DFT results

When HgTe (F-43m) is measured, the volume is 34.01 Å³/atom (diffraction). Within PET-MAD-S 1.6+D3(BJ) (machine-learned potential), cinnabar HgTe is found to have a V/N of 31.6 Å³ per atom. Within DFT-PBE, orthorhombic NaTaO3 (space group Pnma) (+2% uniaxial strain along [001]) is found to have an energy relative to the unstrained structure of 2.899 meV/atom and a uniaxial stress (tension positive) of 4.138 GPa. A nanosheet of SnSe2 (+3% biaxial strain in its plane) was studied in DFT-PBEsol, where its electron affinity (EA) equals 5.38 eV. Hg6PAs (space group P-6m2) was studied in PBE+D3(BJ), where its V/N equals 22.3 Å³ per atom. Within revTPSS, NiCuAl2 (space group P4mm) (on the lattice of PtCuAl2) is found to have a DOS within ~0.2 eV of E_F of 0.453 states/eV per atom and a mean carrier speed at the Fermi energy of 6.462 10⁵ m/s. Within DFT-PBEsol, SnGeSi2O8 (space group Cmmm) is found to have a ρ of 5.575 g/cm^3 and a mean NN distance of 1.830 Å. Within DFT (LDA), HfNb2TiO8 (space group Cmm2) (+3% uniaxial strain along [001], other dimensions held) (remark: doubtful) is found to have a DOS within ~0.4 eV of E_F of 0.577 states/eV per atom. NiAgSi4 (space group P4/mmm) (-2% biaxial strain in the (001) plane) was studied in DFT-PBEsol, where its cell length a equals 3.687 Å, its c-axis length equals 6.717 Å, its ρ equals 5.071 g/cm^3, its mean NN distance equals 2.392 Å, its minimum first-shell coordination distance d_min of Ag equals 2.662 Å and its longest center-to-vertex distance in the Ag coordination polyhedron equals 2.662 Å. Ru9Pt (space group P-6m2) (-1.5% biaxial strain in the (10-10) plane, other dimensions held) was studied in DFT-r2SCAN, where its DOS within ~0.2 eV of E_F equals 0.809 states/eV per atom and its average in-plane stress (tensile positive) equals -12.95 GPa. Within DFT-r2SCAN, SrV3O8 (space group P21/m) is found to have a net spin moment of 0.08 μB/atom. Within DFT-PBEsol, SnSb (space group Pmna) (-1% biaxial strain in the (001) plane) (remark: doubtful) is found to have an energy relative to the unstrained structure of 1.035 meV/atom. HfSiO4 (space group F-43m) was studied in DFT-PBE (remark: doubtful), where its direction-averaged hole mass m_h (harmonic mean) equals 2.019 m0.